Simulation summary

Compound & Symmetry & System & Functional & Remark & Result & expt. \\
\hline
Ti$_4$ZrSiN$_2$ & P-6m2, no. 187 & - & r²SCAN & - & volume 13.6 Å³ per atom & - \\
MgTe & P4$_2$/mnm, no. 136 & - & RS-DDH & - & theoretical band gap 3.57 eV & MgTe (phase not stated): band gap 3.6 eV \\
Li$_3$VO$_4$ & P2/c, no. 13 & -1% uniaxial strain along [010] & HSE & - & volume 8.3 Å³ per atom & unstrained Li3VO4 (Pmn21): volume 10.65 Å³/atom (diffraction) \\
MgZnS$_2$ & P3m1, no. 156 & - & LDA & - & hole mass (harmonic mean over directions) 0.494 m_e & - \\
Cu$_2$HgIn$_2$Se$_5$ & Cm, no. 8 & - & GGA-PBEsol & - & formation energy -0.36 eV per atom & - \\
Y$_4$HfZr$_3$O$_{14}$ & R-3m, no. 166 & - & vdW-DF-cx & - & theoretical band gap 2.92 eV & - \\
CaMn$_7$O$_{12}$ & Im-3, no. 204 & - & GGA-PBEsol & not the ground state & magnetic moment 1.33 μB per atom & - \\
Ir$_4$Sb$_4$TeS$_3$ & R3, no. 146 & - & MACE-MPA-0+D3(BJ) (machine-learned potential) & without LO-TO splitting & highest zone-center phonon 321 cm⁻¹ & - \\
Ba$_2$SrZr$_2$PbO$_9$ & P-3m1, no. 164 & - & GW (G0W0 from r²SCAN) & - & theoretical smallest direct gap 4.886 eV & - \\
TiTa$_2$NbS$_8$ & P2/m, no. 10 & +5.4% shear strain between [100] and [001] & r²SCAN-L & - & density of states within about 0.4 eV of the Fermi level 0.497 states/eV per atom & - \\
FeNi$_2$B & Pnma, no. 62 & +1.5% biaxial strain in the (001) plane & TM & - & magnetic moment 0.73 μB per atom & - \\
K$_2$NiBr$_4$ & I4/mmm, no. 139 & - & HSE & doubtful: it includes the strain energy of another functional's geometry & formation energy -1.48 eV per atom & - \\
InGa$_3$N$_3$As & R3m, no. 160 & - & GGA-PBEsol & - & formation energy -0.32 eV per atom & - \\
MnAu$_3$Ga & P2$_1$/m, no. 11 & - & GGA-PBEsol & - & density of states within about 0.2 eV of the Fermi level 0.308 states/eV per atom; spin polarisation near the Fermi level -3.93 %; largest spin moment on one atom 3.885 μB & - \\
HfZr$_4$Zn$_5$ & P4/mmm, no. 123 & +1.6% uniaxial strain along [100] & r²SCAN & - & volume 18.3 Å³ per atom & - \\
Pd$_3$SeS$_3$Te$_2$ & P3m1, no. 156 & - & LDA & - & density of states within about 0.2 eV of the Fermi level 0.480 states/eV per atom & - \\